Computed values

## CdCl2-type cobalt chloride, two-dimensional (2D) nanosheet, number of layers: 1
r2SCAN+rVV10 results
valence band maximum below the vacuum level: 6.9 eV

## GeCr2SiSe6 (space group #146), two-dimensional (2D) nanosheet, layer count 2
DFT (LDA) results
valence band maximum below the vacuum level: 5.7 eV

## ordered PtS0.5Se1.5 (space group #6), two-dimensional (2D) nanosheet, layer count 2
DFT-r2SCAN results
remark: doubtful
valence band maximum below the vacuum level: 5.1 eV

## zirconium silicate (ZrSiO4), slab cut parallel to the (110) plane, approximately 9 Å thick
HSE06@PBE results
valence band maximum below the vacuum level: 9.1 eV

## Bi2Sb2SeTe5 (space group #8), two-dimensional (2D) nanosheet, number of layers: 1
DFT (LDA) results
remark: doubtful
valence band maximum below the vacuum level: 5.3 eV

## InGaAlAs3 (space group #44), (010) slab, 8.2 Å thick film
PBE+D3 results
valence band maximum below the vacuum level: 5.0 eV

## GST124 (GeSb2Te4) (space group #160), two-dimensional (2D) nanosheet, number of layers: 1
rev-vdW-DF2 results
remark: doubtful
valence band maximum below the vacuum level: 4.7 eV

## alpha-germanium monosulfide, two-dimensional (2D) nanosheet, layer count 5
rev-vdW-DF2 results
valence band maximum below the vacuum level: 5.1 eV
measured: GeS (orthorhombic (GeS-type, Pnma)): ionisation energy 5.7 eV (photoemission)

## BeSiP2, (11-20) film, about 11 Å thick (on the ordered crystal's own axes)
DFT-PBEsol results
valence band maximum below the vacuum level: 5.3 eV

## 2H-aluminum nitride, (10-10) slab, 8.1 Å thick film
DFT-PBE results
valence band maximum below the vacuum level: 5.6 eV
measured: AlN (P63mc): ionisation energy 9.5 eV (air-exposed epitaxial film, unchanged after sputter and anneal, synchrotron ARUPS)

## Hg2MgSTe2 (space group Imm2), (100) surface, 8.9 Å film
DFT-PBE results
valence band maximum below the vacuum level: 5.3 eV

## ordered W0.5Mo0.5Se2, two-dimensional (2D) nanosheet
DFT-PBEsol results
valence band maximum below the vacuum level: 5.2 eV

## Ge2N2O (space group Cmc21), (110) surface, 19.7 Å film
DFT-r2SCAN results
valence band maximum below the vacuum level: 6.8 eV

## Rh2S3, (0001) film, about 8 Å thick, with Al for the outermost Rh
HSE06@PBE results
valence band maximum below the vacuum level: 6.9 eV

## BaAg2S2 (space group #164), (11-20) slab, 8.6 Å thick film
PBE0@PBE results
valence band maximum below the vacuum level: 5.1 eV

## wurtzite cadmium sulfide (space group #186), (11-20) slab, 6.2 Å thick film
DFT-PBEsol results
valence band maximum below the vacuum level: 6.1 eV
measured: CdS (P63mc): ionisation energy 7.21 eV